Computed values

LAK predicts that CoP$_{3}$ skutterudite has an aggregate shear modulus of 122 GPa, an effective isotropic Young modulus Y of 278 GPa, an isotropic Poisson ratio ν of 0.139, a C$_{11}$ of 296 GPa, a C$_{12}$ of 44.2 GPa and a C$_{13}$ of 44.2 GPa. In the lab, LaO4P (P21/c) shows a shear modulus of 53 GPa (monazite), a Young's modulus of 133 GPa (polycrystal) and a Poisson's ratio of 0.28 (monazite). revPBE+D3 gives monoclinic LaO$_{4}$P an aggregate shear modulus of 50.4 GPa, an effective isotropic Young modulus Y of 131 GPa, an isotropic Poisson ratio ν of 0.298, a C$_{11}$ of 232 GPa, a C$_{12}$ of 68.2 GPa and a C$_{13}$ of 65.4 GPa. Experiment gives BeTe (F-43m) a C11 of 89 GPa (film, Raman frequencies of folded acoustic phonons). DFT-PBE predicts that BeTe (F-43m) has an aggregate shear modulus of 40.5 GPa, an effective isotropic Young modulus Y of 97.9 GPa, an isotropic Poisson ratio ν of 0.210, a C$_{11}$ of 96.4 GPa, a C$_{12}$ of 36.3 GPa and a C$_{13}$ of 36.3 GPa. BEEF-vdW predicts that LiGdF4 (I41/a) has an aggregate shear modulus of 31.9 GPa, an effective isotropic Young modulus Y of 83.5 GPa, an isotropic Poisson ratio ν of 0.308, a C$_{11}$ of 107 GPa, a C$_{12}$ of 47.8 GPa and a C$_{13}$ of 52.9 GPa.